Calculated properties

Crystal	Space group	System	Method	Remark	Result	expt.
tetragonal Y<sub>2</sub>AuCu	P4/mmm	-	DFT-r2SCAN	-	theoretical band gap 0.0 eV	-
orthorhombic Sr<sub>2</sub>AuZn	Amm2	-	DFT-HSE06	doubtful: it includes the strain energy of another functional's geometry	formation energy -0.5 eV/atom	-
MnWO4	P-1	-	DFT-PBEsol	not the ground state; doubtful: two programs disagree under PBEsol	net magnetic moment 0.8 μB/atom	-
BaMn2Sb2	I4/mmm	+3% uniaxial strain along [100], other dimensions held	MACE-MPA-0 (machine-learned potential)	not the ground state; without LO-TO splitting	highest zone-center phonon frequency 163 cm-1	-
cubic Ba<sub>2</sub>ZrTiO<sub>6</sub>	Fm-3m	-	BLYP	-	volume 14 Å³/atom	-
tetragonal Ag<sub>2</sub>InGaTe<sub>4</sub>	I-4	-	DFT-r2SCAN	-	volume 32 Å³/atom	-
rhombohedral Ti<sub>2</sub>Nb<sub>3</sub>Fe	R-3m	-	DFT-PBEsol	-	elastic constant C33 235.7 GPa; elastic constant C44 63.96 GPa; highest zone-centre vibration of the computed cell 343.3 cm⁻¹; Poisson's ratio (Hill average) 0.350; longitudinal speed of sound in a polycrystal 5.802 km/s; transverse speed of sound in a polycrystal 2.786 km/s	-
tetragonal Cu<sub>8</sub>SnSi	P4/m	-	MACE-MPA-0 (machine-learned potential)	-	volume 13 Å³/atom	-
rhombohedral Nb<sub>2</sub>Cr<sub>3</sub>Mo	R-3m	+1% biaxial (0001) strain at constant perpendicular cell length	DFT-PBEsol	-	density of states within about 0.2 eV of the Fermi level 1.242 states/eV per atom; energy relative to the unstrained cell 4.604 meV/atom; mean in-plane stress, positive in tension 4.963 GPa	-
cubic TiCu<sub>2</sub>Al	Fm-3m	uniaxial [110] strain of +3%	HISS	-	volume 14 Å³/atom	unstrained TiCu2Al (Fm-3m): volume = 13.66 Å³/atom (diffraction)
tetragonal Cd<sub>4</sub>ZnTe<sub>5</sub>	I-4m2	-	Stillinger-Weber (force field)	without LO-TO splitting	highest zone-center phonon frequency 257 cm-1	-
Rb2NaMgF6	Fm-3m	-	vdW-DF-cx	-	bulk modulus 38 GPa	-
orthorhombic YLuAt<sub>6</sub>	Amm2	-	rVV10	-	mean electron effective mass 0.54 m_e	-
tetragonal CsKPdBr<sub>4</sub>	I-4m2	-	MACE-MPA-0 (machine-learned potential)	-	formation energy -1.3 eV/atom	-
rhombohedral Ca<sub>2</sub>Rh<sub>3</sub>In	R-3m	-	PET-OMat-S (machine-learned potential)	-	bulk modulus 98 GPa	-
tetragonal WMoPt<sub>2</sub>	I4/mmm	-	PET-OMAD-S (machine-learned potential)	without LO-TO splitting	highest zone-center phonon frequency 213 cm-1	-
tetragonal CoCuGa<sub>2</sub>	I-4m2	-	DFT (LDA)	-	density of states within about 0.2 eV of the Fermi level 0.353 states/eV per atom; mean Fermi velocity 5.142 10⁵ m/s	-
rhombohedral KTlPb<sub>2</sub>Cl<sub>6</sub>	R3	under biaxial strain of +1% in the (10-10) plane	DFT-r2SCAN	-	lattice constant c 19.30 Å; density 4.288 g/cm³; mean distance to the nearest neighbour 2.926 Å; shortest distance from K to its first shell of neighbours 3.145 Å; longest distance from K to its first shell of neighbours 3.237 Å; strain normal to the (10-10) plane -1.278 %	-
tetragonal ZrSnO<sub>4</sub>	I4<sub>1</sub>/a	-	rigid-ion Morse (force field)	doubtful: the cell and its end members may not have kept one structure	energy of mixing from ZrO2 and SnO2 in the P42/nmc structure 11.34 meV/atom	-
rhombohedral InAlPAs	R3m	-	DFT-r2SCAN	-	volume 24 Å³/atom	-
AgSO4	I-4	-	DFT-r2SCAN	-	volume 14 Å³/atom	-
rhombohedral Al<sub>4</sub>BAs<sub>3</sub>Sb<sub>2</sub>	R3m	external pressure of 2 GPa	DFT-HSE06	-	theoretical band gap 0.0 eV	-
monoclinic ClF	P2<sub>1</sub>/c	external pressure of 6 GPa	rVV10	-	lowest optical phonon at the zone centre (negative if imaginary) 88.07 cm⁻¹	-
1T-PtS<sub>2</sub>	-	+3% biaxial (10-10) strain at constant perpendicular cell length	HISS	-	theoretical band gap 1.8 eV	unstrained PtS2 (P-3m1): band gap = 0.95 eV
tetragonal MoRuRhSi	I4/mmm	-	DFT-HSE06	-	density of states within about 0.4 eV of the Fermi level 0.266 states/eV per atom; shear modulus (Hill average) 164.4 GPa; Young's modulus (Hill average) 417.2 GPa; highest zone-centre vibration of the computed cell 399.5 cm⁻¹; Poisson's ratio (Hill average) 0.269; longitudinal speed of sound in a polycrystal 7.108 km/s	-
Ru2AlGa	P4/mmm	-	HSE12	-	density of states within about 0.2 eV of the Fermi level 0.617 states/eV per atom; mean Fermi velocity 5.600 10⁵ m/s; shear modulus (Hill average) 118.4 GPa; Young's modulus (Hill average) 303.9 GPa; elastic constant C11 401.4 GPa; elastic constant C12 136.4 GPa	-
triclinic TlPS<sub>2</sub>Se<sub>2</sub>	P1	in the InPS<sub>2</sub>Se<sub>2</sub> lattice	LDA (VWN)	-	theoretical smallest direct gap 0.980 eV	-
hexagonal BaNiZn	P-6m2	-	DFT-PBEsol	-	elastic Debye temperature 197.7 K	-
MgZn5Te6	P3m1	-	DFT-HSE06	-	theoretical smallest direct gap 2.262 eV	-
Ga4P3Sb	I-42m	on the lattice of In4P3Sb	r²SCAN+SOC	-	theoretical band gap 0.0 eV	-
BeCu2PbSe4	I-42m	-	DFT-PBEsol	-	formation energy -0.3 eV/atom	-
orthorhombic TiTaB<sub>2</sub>	Amm2	-	DFT-HSE06	without LO-TO splitting	highest zone-center phonon frequency 720 cm-1	-